formula, symmetry, system, experimental value, theory, remark, result
FeNbO₄, Cmmm, "(100) slab, t_film = 13.0 Å", "bulk FeNbO4 (alloy, Pbcn): band gap = 2.08 eV (photoelectrochemical spectral response)", GGA-PBEsol, not the ground state, computed bandgap 0.00 eV
In₂Ni, I4/mcm, -, -, PET-OMat-S (machine-learned potential), -, C44 21.40 GPa; Poisson's ratio (Hill) 0.335; longitudinal acoustic velocity (polycrystalline average) 3.191 km s⁻¹; transverse wave speed cT in a polycrystalline solid 1.588 km s⁻¹; elastic Debye temperature θD 198.7 K
beta-Si3N4, P63/m, "(0001) surface, 5.8 Å film", Si3N4 (phase not stated): mean surface energy = 1.8 J/m² (clean powder surface), RPBE+D3, doubtful: it includes the strain energy of another functional's geometry, surface energy γ 2.82 J m-2
Cu₂GeTe₄Zn, I4̄, "Li(Zn) defect, site fraction 1/5", -, r²SCAN, -, lattice parameter a 6.017 Å; lattice parameter c 12.00 Å; avg. dopant–NN distance (4 neighbors) 2.661 Å; ΔV_atom/V_atom -0.207 %
KB3H3, Fm-3m, "Sr substituting for K, 1 in 8", -, GGA-PBEsol, -, lattice parameter a 8.598 Å; avg. dopant–NN distance (24 neighbors) 3.031 Å; ΔV_atom/V_atom -3.583 %
γ-InSe, R3m, -, "band gap = 1.35 eV (layered bulk crystal, polytype not specified, optical transmission)", r²SCAN, -, computed bandgap 0.69 eV
ordered Ga₀.₂Al₀.₈Sb, Imm2, -, -, r²SCAN, -, volume per atom 29.4 Å³ per atom
SSeW, P3m1, "Ta(W) defect (next to 6 S), site fraction 1/12", -, rev-vdW-DF2, doubtful: it includes the strain energy of another functional's geometry, substitutional energy -1.06 eV
HfTa2C3, Immm, "(001) surface, 19.2 Å film", -, GGA-PBE, -, work function 4.19 eV
ordered Al₀.₅Ga₀.₅As₀.₂₅P₀.₂₅Sb₀.₅, Pm, "Al(Sb) (q = 0) defect (site 2 of 2), 32-atom supercell, elemental reference states", -, revPBE, doubtful: it includes the strain energy of another functional's geometry, formation energy 1.73 eV
CHf₂N₂Zr, P3̄m1, "Vac(Zr) (q = 0) defect, supercell of 24 atoms", -, LAK, -, density of states N(E) averaged over approximately EF ± 0.4 eV 0.164 states/eV per atom
LiMg₂, R32, -, -, MEAM (force field), -, volume per atom 22.0 Å³ per atom